DFT-HSE06 run on RbNaCaLu4O8 (space group Cmc21) finished: calculated least direct gap = 4.68 eV
PBEsol against the same mixture relaxed again run on WTi15Sc4N20 (space group P4/m, #83), compare: mixture finished: energy in PBEsol above the mixture of its competing phases = 33 meV per atom
RPBE run on Ta3P(110) surface (space group I-42m, #121) finished: adsorption energy of N by RPBE = -1.56 eV
G0W0@r²SCAN (with r²SCAN's spin-orbit coupling added) run on (C16H17ONSe)(C16H17O2N) (space group P1, #1) finished: calculated least direct gap by G0W0 with spin-orbit coupling = 4.74 eV, calculated excess of the least direct gap over the band gap by G0W0 with spin-orbit coupling = 0.01 eV
DFT-r2SCAN run on CaIr2Al2 (space group I4/mmm), (101) surface finished: work function = 3.05 eV
r²SCAN+rVV10 run on ordered Ta5Te2.5Se6.5 (space group Cm, #8) (remark: with most of the surface rearranged) finished: mean surface energy of the equilibrium shape = 0.66 J/m², share of the equilibrium shape on its main form of face = 40 %, flatness of the equilibrium shape = 2.11, elongation of the equilibrium shape = 1.05, sphericity of the equilibrium shape = 0.84, formation energy of a 5 nm particle = -0.633 eV per atom
DFT-r2SCAN run on Pd2CuAg (space group Fm-3m) finished: bulk modulus = 151 GPa
DFT-r2SCAN run on MgTl2B4O10 (space group P21/c, #14) finished: shear modulus = 85 GPa, Young's modulus = 219 GPa
DFT-r2SCAN run on LiAs3O8 (space group P21/c), (111) surface finished: surface energy = 0.93 J/m²
DFT-r2SCAN run on PtZrGe(110) surface (space group F-43m, #216) finished: ionization energy = 4.03 eV
DFT-r2SCAN run on chalcopyrite zinc tin phosphide (space group I-42d, #122), neutral V_Zn finished: change of the net moment by a vacancy = 0.00 μB
r²SCAN+rVV10 run on ZnHg3BaTe5 (space group P212121, #19) finished: volume = 33.5 Å³ per atom
DFT-r2SCAN run on ordered NiGa0.5Al0.5 (space group P-6m2, #187) finished: bulk modulus = 147 GPa
DFT-r2SCAN run on MoLiO2 (space group P-1, #2) finished: density = 6.10 g/cm³, energy above competing phases = -9 meV/atom, cohesive energy = 5.33 eV/atom
r²SCAN+rVV10 run on InSn3 (space group I-42d) finished: formation energy = 0.09 eV per atom
r²SCAN+U run on Li7Ti4O12 (space group P2/m) finished: volume = 9.3 Å³ per atom
DFT-HSE06 run on WBa2O5 (space group Pnma, #62) finished: calculated least direct gap = 4.32 eV, calculated band gap with spin-orbit coupling = 4.25 eV; vs expt.: band gap 3.9 eV (powder, UV-vis diffuse reflectance)
DFT-r2SCAN run on α-molybdenum digermanide finished: volume = 15.7 Å³ per atom; vs expt.: volume 15.65 Å³/atom (diffraction)
DFT-HSE06 run on zinc silicate-III finished: calculated least direct gap = 4.66 eV, density = 4.20 g/cm³, energy above competing phases = 13 meV/atom; vs expt.: Zn2SiO4 (willemite, R-3): band gap 5.4 eV, density 4 g/cm³ (specific gravity of mineral)
DFT-r2SCAN run on RhY8Se7 (space group Cmmm, #65) finished: formation energy = -1.88 eV per atom
DFT-r2SCAN run on Os5Ti4Ge(103) surface (space group P21/m, #11) finished: work function = 4.75 eV
DFT-r2SCAN run on MoTi4B2HTe (space group C2/m, #12) finished: shear modulus = 123 GPa, Young's modulus = 300 GPa
the study of a defect in HSE06 (in r²SCAN+rVV10's lattice) run on V3NbO10 (space group P-4m2, #115), F_O finished: defect's deepest level by HSE06, from the nearer band edge = 0.46 eV, dopant donor level below the conduction-band bottom, by HSE06 = 0.46 eV
r²SCAN+rVV10 run on Mo2NbCuSe6 (space group P63/mcm, #193) finished: magnetic moment = 0.00 μB per atom